- CdMg$_{2}$O$_{4}$Zn [P$\bar{4}$m2], V$_{\mathrm{Zn}}$[0] defect, supercell of 32 atoms: GGA-PBEsol net spin moment of the cell 2 μB, largest spin moment on one atom 0.390 μB
- Mo$_{4}$Nb$_{2}$W$_{3}$ (11$\bar{2}$0) surface [P$\bar{3}$m1], 6.7 Å thick: HSE06 computed band gap 0.00 eV
- Ga12Te5SeS4 [P2/m]: GGA-PBEsol density of states within about 0.4 eV of the Fermi level 0.344 states/eV per atom, energy of mixing from Ga6Se3S2 and Ga6Te3S2 in the R-3m structure 6.157 meV/atom
- manganese dioxide (MnO$_{2}$), (001) slab, thickness ~10 Å, S replacing the outermost O atoms: HSE06 ionization potential 6.44 eV
- InGa3N3As [Cm], P substituting for N (next to 3 Ga and 1 In), 1 in 12: rMS-RPBEl density of states within about 0.4 eV of the Fermi level 0.070 states/eV per atom
- AgMg$_{3}$Sr$_{4}$ [P4/mmm]: PET-OMAD-S (machine-learned potential) energy of formation -0.09 eV per atom
- monoclinic CsSnCl3 [P21/c], (001) surface, 15.3 Å film: HSE06 computed smallest direct gap 3.547 eV [expt.: CsSnCl3 (P21/c): optical gap = 3.33 eV (at room temperature, by UV-visible absorption spectroscopy, on a powder)]
- Fe$_{6}$GaSi [P4/mmm]: GGA-PBEsol volume 11.0 Å³ per atom